Calculated properties

Task: estimate the DFT (PBE) result for beta-Li3PO4 (+1.6% uniaxial strain along [001]).
Answer: volume per atom 10 Å^3/atom
In experiments on unstrained Li3PO4 (Pmn21), the volume is 9.72 Å³/atom (diffraction).

Task: estimate the DFT (PBE) result for Ga5P2As3 [I-4m2, No. 119].
Answer: volume per atom 23 Å^3/atom

Task: estimate the MACE-MPA-0 (machine-learned potential) result for Ce2GaScO6 [P4/mmm, No. 123] (at 10 GPa).
Answer: volume per atom 12 Å^3/atom

Q: What does PET-OMAD-S (machine-learned potential) give for Si3P4 [I-43d, No. 220]?
A: The volume per atom is 18 Å^3/atom.

Task: estimate the DFT (r2SCAN) result for Zr3TiO6Te2 [Pm, No. 6] (+1.6% biaxial strain in the (010) plane).
Answer: volume per atom 17 Å^3/atom

Task: estimate the SevenNet-0 (machine-learned potential) result for ZrSiO4 [P63mc, No. 186] (+1% biaxial strain in the (0001) plane).
Answer: volume per atom 24 Å^3/atom
Experimentally, unstrained ZrSiO4 (I41/amd) has a volume of 10.99 Å³/atom (diffraction).

Task: estimate the PBE+D3(BJ) result for BiSbS2 [P3m1].
Answer: volume per atom 26 Å^3/atom

Q: What does GFN1-xTB (tight binding) give for In2AsP [P-4m2, No. 115] (+2.4% biaxial strain in the (001) plane)?
A: The volume per atom is 28 Å^3/atom.

Q: What does EAM (force field) give for Fe3Pt3PdNi5 [Pm, No. 6] (+0.5% uniaxial strain along [100])?
A: The volume per atom is 12 Å^3/atom.

Task: estimate the PET-MAD-S 1.6 (machine-learned potential) result for ZrTi5 [P-6m2, No. 187].
Answer: volume per atom 18 Å^3/atom

Task: estimate the DFT (PBE) result for rock-salt MnO (remark: not the ground state).
Answer: volume per atom 11 Å^3/atom
Experiment gives it a volume of 10.97 Å³/atom (diffraction).

Q: What does MACE-MPA-0+D3(BJ) (machine-learned potential) give for SnSiO4 [C2/c, No. 15]?
A: The volume per atom is 18 Å^3/atom.

Task: estimate the revPBE result for CdHgZnTe3 [Imm2, No. 44].
Answer: volume per atom 36 Å^3/atom

Q: What does CHGNet 0.3.0 (machine-learned potential) give for NiSe [R3m, No. 160]?
A: The volume per atom is 16 Å^3/atom.
Experimentally, NiSe (P63/mmc) has a volume of 15.51 Å³/atom (diffraction).

Task: estimate the DFT (PBEsol) result for Cd2Zn2S3Se [P3m1, No. 156] (+3% biaxial strain in the (0001) plane).
Answer: volume per atom 24 Å^3/atom

Q: What does DFT (PBE) give for CoRh [P4/mmm, No. 123] (at 12 GPa)?
A: The volume per atom is 12 Å^3/atom.

Q: What does PET-OMat-S (machine-learned potential) give for NiAu2Cu [C2/m, No. 12] (at 3 GPa)?
A: The volume per atom is 15 Å^3/atom.

Task: estimate the SevenNet-0 (machine-learned potential) result for Pb3ZrNb2O9 [Cmmm].
Answer: volume per atom 14 Å^3/atom

Task: estimate the DFT (r2SCAN) result for RuCoAl2 [P4/mmm, No. 123].
Answer: volume per atom 12 Å^3/atom

Task: estimate the PET-MAD-S 1.6 (machine-learned potential) result for Pd4SiGe3 [Pm, No. 6] (at 5 GPa).
Answer: volume per atom 15 Å^3/atom

Q: What does WC give for TaZrSi2 [R-3m, No. 166]?
A: The volume per atom is 18 Å^3/atom.

Q: What does DFT (r2SCAN) give for InAl2Sb3 [P3m1] (at 1.5 GPa)?
A: The volume per atom is 30 Å^3/atom.

Q: What does PBE+U give for La4AgCrO8 [Cmmm, No. 65]?
A: The volume per atom is 15 Å^3/atom.

Task: estimate the r2SCAN+D3(BJ)-ATM result for wurtzite GaP [P63mc, No. 186].
Answer: volume per atom 20 Å^3/atom
Measurements on GaP (F-43m) find a volume of 20.24 Å³/atom (diffraction).